{"formula": "molysite (ferric chloride)", "case": "+3% uniaxial strain along [11-20]", "xc": "DFT-LDA", "remark": "not the ground state", "volume per atom [Å^3/atom]": 21.1, "measured": "unstrained FeCl3 (R-3): volume = 23.04 Å³/atom (diffraction)"}
{"formula": "4H-silicon carbide", "case": "+4.5% biaxial strain in the (0001) plane, other dimensions held", "xc": "revPBE", "E(ε) − E(0) [meV atom⁻¹]": 67.53, "average in-plane normal stress (+ tensile, − compressive) [GPa]": 21.01}
{"formula": "AgCu2In", "sg": "F-43m", "case": "at 6 GPa", "xc": "DFT (PBEsol)", "DOS near EF (about ±0.2 eV) [states/eV per atom]": 0.258, "mean Fermi speed [10⁵ m/s]": 13.01}
{"formula": "ReMoO6", "sg": "P2/m, monoclinic", "xc": "DFT (PBE)", "DOS near EF (about ±0.4 eV) [states/eV per atom]": 0.221}
{"formula": "manganese phosphorus triselenide (MnPSe3)", "sg": "C2, monoclinic", "xc": "PBE+D2", "remark": "doubtful: the gap is so narrow that the bands may be crossed or inverted", "calculated Eg^dir [eV]": 0.373, "measured": "MnPSe3 (R-3): optical gap = 2.5 eV"}
{"formula": "cubic perovskite SrNbO3", "case": "-1% uniaxial strain along [001]", "xc": "PET-OMat-S (machine-learned potential)", "E(ε) − E(0) [meV atom⁻¹]": 1.209, "uniaxial tensile stress (negative in compression) [GPa]": -2.878}
{"formula": "Chevrel-phase NaMo6Se8", "xc": "DFT (PBEsol)", "DOS near EF (about ±0.4 eV) [states/eV per atom]": 0.552}
{"formula": "Ga4Al2N5As", "sg": "P3m1, trigonal", "xc": "SevenNet-0 (machine-learned potential)", "GH [GPa]": 42.42, "aggregate Young's modulus Y (VRH) [GPa]": 112.8, "second-order elastic constant C11 [GPa]": 224.2, "second-order elastic constant C12 [GPa]": 100.7, "second-order elastic constant C13 [GPa]": 53.82, "second-order elastic constant C33 [GPa]": 156.2}